First-principles data

## Ti$_2$ZrBaO$_7$ in C2
rigid-ion Morse (force field) results
volume: 15.2 A^3/atom

## Co$_7$W in Fm$\bar{3}$m, biaxially strained by +2% in the (001) plane
v2-sregTM results
net spin moment: 1.04 μB/atom

## LaAu2Li2 in I4/mmm, +1.6% biaxial strain in the (001) plane
HISS+SOC results
calculated band gap: 0.00 eV

## GaLa$_2$Te in P4/mmm
DFT-LDA results
N(E) within ~0.2 eV of E$_F$: 0.830 states/eV per atom
avg. Fermi velocity v$_F$: 3.307 10⁵ m/s

## Ag$_3$Pt$_4$W in I4/mmm
HSEsol results
calculated band gap: 0.00 eV

## nitrosyl bromide (NOBr) in Pnma
DFT-LDA results
volume: 16.5 A^3/atom

## silicon ditelluride (SiTe$_2$) in P2$_1$/c
rev-vdW-DF2 results
calculated lowest direct bandgap: 0.951 eV

## Cr$_2$TaC in Cmmm
DFT (PBEsol) results
crystal density: 10.63 g cm⁻³
average nearest-neighbor distance: 1.997 Å
cell length a: 4.341 Å
b lattice parameter: 7.538 Å
unit-cell parameter c: 2.836 Å
average nearest-neighbor distance at the 2-coordinate Cr site: 1.939 Å

## Al$_5$BNP$_3$As$_2$ in Pm, biaxially strained by -1% in the (100) plane
HSE06 hybrid DFT results
cell length a: 6.482 Å
b lattice parameter: 3.626 Å
unit-cell parameter c: 8.863 Å
crystal density: 3.209 g cm⁻³
average nearest-neighbor distance: 2.111 Å
shortest N–X distance (X in the first shell): 1.556 Å

## CaFeOS in Cmc21
DFT (PBEsol) results
volume: 15.9 A^3/atom
expt.: CaFeOS (P63mc): volume = 17.29 Å³/atom (293 K, diffraction)

## V$_3$Mg$_2$O$_8$ in C2/m, biaxially strained by -3% in the (001) plane
HSE06 hybrid DFT results
longest V–neighbour distance in the first coordination sphere: 2.080 Å
ε$_{zz}$ (z normal to the (001) plane): 3.430 %

## Pt$_3$Fe$_3$Mn$_2$ in R3m, pressure: 3 GPa
r2SCAN meta-GGA results
calculated band gap: 0.00 eV